Computed values

## Hf1 O8 Zr3 [Pmm2, #25], (100) plane strained biaxially by -1.6%
DFT (PBE) results
lattice constant a: 3.664 Å
lattice constant b: 7.117 Å
lattice constant c: 5.194 Å
density: 7.113 g/cm³
mean distance to the nearest neighbour: 2.074 Å
shortest distance from Hf to its first shell of neighbours: 2.064 Å

## Mo1 Re1 Te4 [P-6m2, #187], at 3 gigapascals
rVV10 results
lattice constant a: 3.593 Å
lattice constant c: 13.46 Å
density: 8.745 g/cm³
mean distance to the nearest neighbour: 2.735 Å

## Mn2 Pd1 Zn1 [P4/mmm, #123]
PET-OMat-S (machine-learned potential) results
remark: not the ground state
elastic constant C11: 104.1 GPa
elastic constant C12: 128.4 GPa
elastic constant C13: 101.1 GPa
elastic constant C33: 152.8 GPa
elastic constant C44: 75.39 GPa

## wurtzite GaN, +1% axial strain in the [1-100] direction
DFT (PBE) results
volume: 11.8 Å³ per atom
experimental value: unstrained GaN (P63mc): volume 11.52 Å³/atom (diffraction)

## WSn2 [P6222]
DFT (PBEsol) results
shear modulus (Hill average): 74.99 GPa
Young's modulus (Hill average): 192.2 GPa
elastic constant C11: 246.3 GPa
elastic constant C12: 78.50 GPa
elastic constant C13: 101.0 GPa
elastic constant C33: 272.7 GPa

## MgCdBr4, sheet
PBE+D3 results
ionization potential: 7.05 eV

## Al1 B2 N3 [P63mc, #186], (0001) plane strained biaxially by +1%
DFT (PBEsol) results
volume: 7.5 Å³ per atom

## SiGe [P63/mmc]
DFT (PBE) results
energy of formation: 0.35 eV per atom

## Pb1 Si6 Sn1 [P-42m, #111]
rev-vdW-DF2 results
calculated band gap: 0.00 eV

## Hf1 Ir2 [Fd-3m, #227]
optB88-vdW results
energy of formation: -0.67 eV per atom

## Al3 As1 P2 [P3m1, #156]
GFN1-xTB (tight binding) results
elastic constant C44: 29.86 GPa

## Br1 Cs1 [Fm-3m, #225], in the unit cell of CsCl
DFT (PBEsol) results
static permittivity: 4.8
experimental value: unstrained Br1 Cs1 (Pm-3m): static permittivity 6.51 (298 K, at 2 MHz)

## Cr1 O9 Si3 Sr1 [Cc, #9]
PBE+U results
energy of formation: -3.03 eV per atom

## rutile TiO2 [P42/mnm, #136], -0.75% axial strain in the [001] direction
revPBE results
remark: doubtful: it includes the strain energy of another functional's geometry
energy relative to the unstrained cell: 3.333 meV/atom

## InGa3Sb4 [Amm2]
r2SCAN meta-GGA results
energy of formation: -0.22 eV per atom

## L10 NiFe [P4/mmm], at 9 GPa
DFT (PBEsol) results
remark: without LO-TO splitting
top optical phonon: 323 cm⁻¹